DFT results

LaB₂O₄Cl [P1̄, triclinic]
functional: PBE
volume per atom: 13.9 Å³/atom
observed: volume = 13.53 Å³/atom (diffraction)

TlTmTe2 [P63/mmc]
functional: r2SCAN+rVV10
volume per atom: 33.7 Å³/atom

PdF2 [R-3m]
functional: r2SCAN
volume per atom: 12.5 Å³/atom
observed: PdF2 (P42/mnm): volume = 13.87 Å³/atom (diffraction)

Cu₂TaPN₄ [Pc, monoclinic]
functional: r2SCAN+rVV10
volume per atom: 11.0 Å³/atom